DFT results

RbCdSbBr₅Cl (P1) / optB88-vdW (remark: doubtful: it includes the strain energy of another functional's geometry) / ΔEf -1.3 eV per atom
BiAlO₃ (Cm) / PBEsol / ΔEf -2.2 eV per atom
Hf₆ZrTiRh₄ (I4mm) / HISS / computed Eg 0.0 eV
δ-gallium monoselenide, uniaxial strain ε = -1% along [112̄0] / r2SCAN+D3(BJ) / computed Eg 1.5 eV; vs measured: GaSe (P63mc): band gap 2.3 eV (film, 3 layers, 77 K, scanning tunnelling spectroscopy)
SrCaBr₂ (R3̄m), uniaxial strain ε = +3% along [11̄00] / vdW-DF2 / atomic volume 43 Å^3/atom
HgZn2SeTe2 (Imm2), -0.5% uniaxial strain along [010] / PET-MAD-S 1.6+D3(BJ) (machine-learned potential) / atomic volume 28 Å^3/atom
MgPd₂Ag (Fm3̄m) / PBEsol / atomic volume 16 Å^3/atom
HfPdGeSi (Pmn2₁) / HSE12 / average DOS within approximately ±0.2 eV of the Fermi level 0.273 states/eV per atom
tiemannite (mercury(II) selenide), (110) biaxial strain, ε = +1% / BEEF-vdW / elastic strain energy 1.074 meV per atom / avg. in-plane stress (+ = tension) 0.559 GPa
PbHg₄S₄Se (R3m) / r2SCAN / atomic volume 28 Å^3/atom
BaCu₂O₂ (I4₁/amd), +1.5% [100]/[001] shear strain / r2SCAN+D3(BJ) / elastic strain energy 0.208 meV per atom / shearing stress (τ) 0.273 GPa
CdAl₄As₄Se (R3m) / r2SCAN / min. optical phonon freq. at Γ (imag. as negative) 37.25 1/cm / one-third of the trace of the high-frequency dielectric tensor 7.935 / orientationally averaged refractive index in the long-wavelength limit 2.817 / optical birefringence (extraordinary minus ordinary) 0.049
InAl4P2Sb3 (Cm) / PBEsol (remark: doubtful) / static k value 14
Ru₄GeSi₃ (R3) / PET-OMat-S (machine-learned potential) (remark: without LO-TO splitting) / highest optical phonon frequency at Γ 420 1/cm
NaYO₂ (sodium yttrium oxide) (P6₃/mmc), uniaxial strain ε = +2% along [112̄0] / TM / elastic strain energy 3.050 meV per atom / uniaxial stress (tension positive) 3.752 GPa
RhCuGa2 (I-4m2) / r2SCAN / average DOS within approximately ±0.2 eV of the Fermi level 0.231 states/eV per atom / mean Fermi velocity ⟨vF⟩ 8.287 10⁵ m/s
CsNiH (Cmcm) / HSE06 / min. optical phonon freq. at Γ (imag. as negative) 33.41 1/cm
LiZn₂AlSe₄ (I4̄) / PET-MAD-S 1.6 (machine-learned potential) / Voigt–Reuss–Hill shear modulus 25.68 GPa / Young's modulus E in the Hill approximation 65.82 GPa / second-order elastic constant C11 72.01 GPa / second-order elastic constant C12 39.97 GPa / second-order elastic constant C13 38.80 GPa / second-order elastic constant C33 73.04 GPa
PdIn₂ (P4/mmm) / SevenNet-l3i5 (machine-learned potential) / atomic volume 22 Å^3/atom
LuSbO3 (R3m) / GAM / electron band mass 0.67 m_e
KNaTeBr₆ (P312), uniaxial strain ε = +1% along [112̄0] / LDA / atomic volume 32 Å^3/atom
BaPbMo₂O₆ (Fm3̄m) / r2SCAN / average DOS within approximately ±0.4 eV of the Fermi level 0.402 states/eV per atom / max. Γ phonon freq. (computed cell) 622.1 1/cm
NbTiCN (P2/m) / r2SCAN / average DOS within approximately ±0.2 eV of the Fermi level 0.334 states/eV per atom
NaRa2O6Br (Fm-3m) / PBEsol (remark: doubtful) / static k value 12